Calculated properties

Calculations on bismuth oxide (space group R-3c) with GGA-PBEsol yield a cell volume per atom of 15.9 Å3/atom. Measurements on Bi2O3 (P-421c) find a volume of 16.88 Å³/atom (diffraction). With GGA-PBEsol, we obtain for YSc3In4Al4N12 (space group P3m1) a cell volume per atom of 11.0 Å3/atom. With MACE-MPA-0 (machine-learned potential), we obtain for CdSnSi2O7 (space group C2) a cell volume per atom of 12.4 Å3/atom. With GGA-PBEsol, we obtain for Sn2SeO3 (space group R-3m) a cell volume per atom of 17.0 Å3/atom.